Calculated properties

* BiSbS3 (Immm): r²SCAN+D3(BJ) (remark: doubtful) N(E) within ~0.2 eV of E_F 0.324 states/eV per atom
* Hf2TiVN4 (P4mm), -1.2% strain applied along the [100] axis: r2SCAN meta-GGA N(E) within ~0.2 eV of E_F 0.488 states/eV per atom, E(ε) − E(0) 2.244 meV per atom, axial stress under uniaxial loading (tensile positive) -5.427 GPa
* ordered W0.5Mo0.5N (P63/mmc): AM05 N(E) within ~0.2 eV of E_F 0.342 states/eV per atom
* TaVWN3 (Amm2): DFT (PBEsol) N(E) within ~0.2 eV of E_F 0.401 states/eV per atom
* WMo2 (C2/m): WC N(E) within ~0.2 eV of E_F 0.543 states/eV per atom
* PbVO2S (P4/mmm), under an applied pressure of 9 GPa: DFT (PBE) N(E) within ~0.2 eV of E_F 0.367 states/eV per atom, spin polarization near E_F 57.12 %, maximum site-projected spin moment 0.946 μ_B
* L11 PtPd: r2SCAN meta-GGA N(E) within ~0.2 eV of E_F 1.800 states/eV per atom, mean Fermi speed 3.464 10⁵ m/s
* NiCu3Al3 (Cm), -1.5% strain applied along the [010] axis: DFT (PBEsol) N(E) within ~0.2 eV of E_F 0.245 states/eV per atom, E(ε) − E(0) -0.005 meV per atom, axial stress under uniaxial loading (tensile positive) -0.004 GPa
* Na2CoFeO4 (P-3m1): DFT (PBEsol) (remark: doubtful) N(E) within ~0.2 eV of E_F 0.327 states/eV per atom, spin polarization near E_F -17.16 %
* tungsten disulfide (P42/mnm): DFT (PBE) N(E) within ~0.2 eV of E_F 0.530 states/eV per atom
* Ni2CuAl3 (P4mm), +0.8% strain applied along the [001] axis: PW91 N(E) within ~0.2 eV of E_F 0.353 states/eV per atom, E(ε) − E(0) 0.319 meV per atom, axial stress under uniaxial loading (tensile positive) 1.011 GPa
* ordered ReS1.5Te0.5 (P3m1): DFT (PBE) N(E) within ~0.2 eV of E_F 0.720 states/eV per atom, spin polarization near E_F 17.98 %, maximum site-projected spin moment 0.376 μ_B
* SnWSe4 (P2/m): rSCAN N(E) within ~0.2 eV of E_F 0.339 states/eV per atom
* NbTaCSi (R3m): r2SCAN meta-GGA N(E) within ~0.2 eV of E_F 0.636 states/eV per atom, mean Fermi speed 5.129 10⁵ m/s
* SrMg (Pm-3m), under an applied pressure of 1 GPa: DFT (PBE) N(E) within ~0.2 eV of E_F 0.870 states/eV per atom, mean Fermi speed 4.691 10⁵ m/s
* Mo2Cr2CN3 (P3m1): DFT (PBE) (remark: doubtful) N(E) within ~0.2 eV of E_F 0.479 states/eV per atom
* Cu2AsBr (P3m1), +3% strain along [11-20], no Poisson relaxation: r2SCAN meta-GGA N(E) within ~0.2 eV of E_F 0.324 states/eV per atom, mean Fermi speed 5.422 10⁵ m/s
* cobalt(II) selenide, 2D sheet: DFT (PBE) N(E) within ~0.2 eV of E_F 0.887 states/eV per atom, spin polarization near E_F 43.69 %, maximum site-projected spin moment 0.413 μ_B
* PtCoGeSi (Pm): DFT (PBE) N(E) within ~0.2 eV of E_F 0.257 states/eV per atom
* Fe3PtNi (P4mm): r2SCAN meta-GGA N(E) within ~0.2 eV of E_F 0.632 states/eV per atom, spin polarization near E_F -60.40 %, maximum site-projected spin moment 3.294 μ_B
* ZrVSi2 (Pmc21): WC N(E) within ~0.2 eV of E_F 0.646 states/eV per atom
* Sr2NbSnO6 (P4/mmm): DFT-LDA N(E) within ~0.2 eV of E_F 0.314 states/eV per atom
* ordered Zr0.5Ti0.5N (R-3m), (0001) in-plane biaxial strain of -1.2%: DFT (PBE) N(E) within ~0.2 eV of E_F 0.398 states/eV per atom, E(ε) − E(0) 4.420 meV per atom, avg. in-plane stress (+ = tension) -5.457 GPa
* PbGe (F-43m): r2SCAN meta-GGA N(E) within ~0.2 eV of E_F 0.140 states/eV per atom
* CoFeCTe (Pmn21): revPBE N(E) within ~0.2 eV of E_F 0.590 states/eV per atom
* CrCoF2Cl2 (Cmmm): rSCAN N(E) within ~0.2 eV of E_F 0.636 states/eV per atom, spin polarization near E_F 100 %, maximum site-projected spin moment 3.397 μ_B
* PtPdTi2Ge4 (Pm), on the lattice of PtPdNi2Ge4: DFT (PBE) N(E) within ~0.2 eV of E_F 0.435 states/eV per atom
* CsCl-type VFe: r2SCAN meta-GGA (remark: doubtful) N(E) within ~0.2 eV of E_F 0.802 states/eV per atom, mean Fermi speed 3.698 10⁵ m/s, spin polarization near E_F 18.41 %, Hill-averaged shear modulus G_H 94.22 GPa, E_VRH 223.1 GPa, elastic tensor component C11 239.4 GPa [experiment: shear modulus = 65.6 GPa (ultrasonic pulse-echo)]
* hexagonal dichromium nitride, +1.5% (0001) biaxial strain, out-of-plane dimension fixed: r²SCAN+rVV10 N(E) within ~0.2 eV of E_F 0.980 states/eV per atom
* Ni3Au3Sn2 (R-3m), (10-10) in-plane biaxial strain of +1%: r2SCAN meta-GGA N(E) within ~0.2 eV of E_F 0.443 states/eV per atom, E(ε) − E(0) 0.281 meV per atom, avg. in-plane stress (+ = tension) 0.532 GPa
* SrCaPb2O6 (P4/mmm), on the lattice of SrCaZr2O6: DFT (PBE) N(E) within ~0.2 eV of E_F 0.048 states/eV per atom
* Hf2MoRu3Si3 (Amm2): BLYP N(E) within ~0.2 eV of E_F 0.630 states/eV per atom